WHfS2Se2 (space group Pm) by r2SCAN+D3(BJ) → V/N 21 Å³ per atom
zinc blende aluminium arsenide, Si substitutional on Al, substitution level 1/16 by HSEsol → calculated largest E_g near the Fermi energy 1.955 eV, calculated HOMO-LUMO energy gap ΔE_HL 0.000 eV [measured: undoped AlAs (F-43m): band gap 2.16 eV]
BP (boron monophosphide), thin (10-10)-oriented layer, approximately 8 Å thick by DFT (PBEsol) → E_vac − E_CBM 4.5 eV
RbNaLi2O2 (100) (space group Pmn2_1), 5.2 Å thick film by HSE06@PBE → calculated lowest direct band-gap energy E_dir 2.725 eV